Task: estimate the DFT-PBEsol result for Ca₂TlIO₆ [R3, rhombohedral] (remark: without LO-TO splitting).
Answer: maximum zone-center phonon frequency (no LO-TO splitting) 660 cm-1

Task: estimate the DFT-r2SCAN result for ScGaAl2N4 [P3m1] (at 6 GPa).
Answer: cell volume per atom 11.3 Å3/atom

Q: What does WC give for ordered Mg₀.₂₅Cd₀.₅Zn₀.₂₅S [R3m, rhombohedral]?
A: The conduction-band effective mass is 0.16 mₑ.

Task: estimate the DFT-r2SCAN result for ordered LiNbSe₁.₅Te₀.₅ [P3m1, trigonal].
Answer: ΔH_f -1.11 eV atom⁻¹

Q: What does DFT-PBEsol give for BaMgGa₂Al [I-4m2, tetragonal] (remark: without LO-TO splitting)?
A: The maximum zone-center phonon frequency (no LO-TO splitting) is 243 cm-1.

Q: What does DD-RSH-CAM give for Rb₆Cl₂IBr₃ [C2, monoclinic]?
A: The calculated electronic band gap is 7.29 eV.

Task: estimate the DFT-PBEsol result for Cs₂MgI₃Cl [Immm, orthorhombic].
Answer: static dielectric constant ε_0 8.6

Q: What does DFT-PBEsol give for LiPd₅As [P4/mmm, tetragonal]?
A: The lowest q = 0 optical phonon frequency ν_opt (minus sign if imaginary) is 85.76 cm-1.

Q: What does SCAN give for Y₃PdLiAg [I4/mmm, tetragonal]?
A: The DOS near E_F (about ±0.4 eV) is 0.716 states/eV per atom.

Task: estimate the DFT-r2SCAN result for MnGa₂S₂Se₂ [P1, triclinic].
Answer: lowest q = 0 optical phonon frequency ν_opt (minus sign if imaginary) 85.87 cm-1

Q: What does DFT-r2SCAN give for A15 Nb3Sn [Pm-3n] (-0.8% uniaxial strain along [001])?
A: The cell volume per atom is 18.6 Å3/atom.
Experimentally, unstrained Nb3Sn (Pm-3n) has a volume of 18.64 Å³/atom (diffraction).

Task: estimate the DFT-r2SCAN result for ordered Mg₀.₄Cd₀.₄Zn₀.₂Se [Imm2, orthorhombic] (remark: without LO-TO splitting).
Answer: maximum zone-center phonon frequency (no LO-TO splitting) 329 cm-1

Task: estimate the r2SCAN+D3(BJ) result for C₆H₄ClNO₂ [P1, triclinic].
Answer: lattice parameter along the a axis 3.646 Å, lattice constant b 6.897 Å, lattice constant c 6.988 Å, density ρ 1.723 g/cm3, mean nearest-neighbor separation 1.204 Å and min. N–1NN distance 1.329 Å
Measurements on it find a = 3.678, b = 6.937, c = 7.037 Å (single crystal, 90 K, single-crystal X-ray diffraction, on the paper's own axes).

Task: estimate the PET-OMAD-S+D3(BJ) (machine-learned potential) result for SrZrAs₂O₈ [C2/m, monoclinic].
Answer: cell volume per atom 14.6 Å3/atom

Task: estimate the DFT-r2SCAN result for RbSi₂N₂I₃ [Pmmn, orthorhombic] (remark: doubtful).
Answer: DOS near E_F (about ±0.4 eV) 0.240 states/eV per atom

Q: What does PET-MAD-S 1.6 (machine-learned potential) give for SnGe8C3 [Pmm2]?
A: The lowest q = 0 optical phonon frequency ν_opt (minus sign if imaginary) is -593.5 cm-1.

Task: estimate the DFT-r2SCAN result for MoIr [Amm2, orthorhombic].
Answer: calculated electronic band gap 0.00 eV
When MoIr (Pmma) is measured, the band gap is 0 eV (a metal, no gap).

Q: What does DFT-PBEsol give for Pb₂CdSnS₄ [Pmm2, orthorhombic]?
A: The cell volume per atom is 23.7 Å3/atom.

Q: What does DFT-HSE06 give for HgMg3SeTe3 [Amm2]?
A: The ΔH_f is -0.92 eV atom⁻¹.

Task: estimate the DFT-PBEsol result for hexagonal hafnium diboride (uniaxial [1-100] strain of +2%, laterally clamped).
Answer: lowest q = 0 optical phonon frequency ν_opt (minus sign if imaginary) 432.4 cm-1

Task: estimate the DFT-r2SCAN result for beta-NaFeO2-type zinc germanium nitride (biaxially strained by +0.75% in the (001) plane) (remark: without LO-TO splitting).
Answer: maximum zone-center phonon frequency (no LO-TO splitting) 778 cm-1
Measurements on unstrained ZnGeN2 (Pna21) find a highest zone-centre phonon of 785.9 cm⁻¹ (single crystal, polarized micro-Raman).

Task: estimate the PET-MAD-S 1.6 (machine-learned potential) result for FrNaSe [P4/nmm, tetragonal].
Answer: cell volume per atom 34.6 Å3/atom

Task: estimate the DFT-HSE06 result for Ta2Ge [I4/mmm] (on the lattice of Ta2Sn).
Answer: DOS near E_F (about ±0.2 eV) 0.315 states/eV per atom and mean Fermi speed 7.068 10⁵ m/s

Q: What does PET-OMat-S (machine-learned potential) give for LaCu₂HgSi [I4mm, tetragonal]?
A: The cell volume per atom is 19.5 Å3/atom.

Task: estimate the DFT-HSE06 result for Zr₃Ga [Pm-3n, cubic] (lattice parameters set to Ti₃Ga values).
Answer: DOS near E_F (about ±0.2 eV) 0.877 states/eV per atom

Q: What does DFT-PBEsol give for Hf₂SnC (hafnium tin carbide) [R3m, rhombohedral]?
A: The cell volume per atom is 17.0 Å3/atom.

Task: estimate the DFT-PBEsol result for Cu2InMnSe4 [I-42m].
Answer: bulk modulus B 66 GPa

Q: What does rVV10 give for ZrTi2S3Se3 [P3m1]?
A: The C33 is 45.66 GPa, the C44 is 12.07 GPa and the polycrystalline Poisson's ratio ν (Hill average) is 0.243.

Q: What does DFT-r2SCAN give for Mo3Cr [Immm] (+2% biaxial strain in the (001) plane, other dimensions held) (remark: without LO-TO splitting)?
A: The maximum zone-center phonon frequency (no LO-TO splitting) is 270 cm-1.

Task: estimate the DFT-PBEsol result for Ba₂MgInAu₄Zn₄ [C2/m, monoclinic].
Answer: DOS near E_F (about ±0.4 eV) 0.442 states/eV per atom, maximum zone-centre vibrational frequency of the computational cell 218.9 cm-1 and mixing enthalpy with respect to P-3m1 BaMgAu₂Zn₂ and P-3m1 BaInAu₂Zn₂ -0.557 meV per atom

Q: What does vdW-DF-cx give for La₆InPb₃ [Pmm2, orthorhombic]?
A: The cell volume per atom is 33.0 Å3/atom.

Q: What does DFT (LDA) give for Co3Al [Fm-3m] (remark: without LO-TO splitting)?
A: The maximum zone-center phonon frequency (no LO-TO splitting) is 369 cm-1.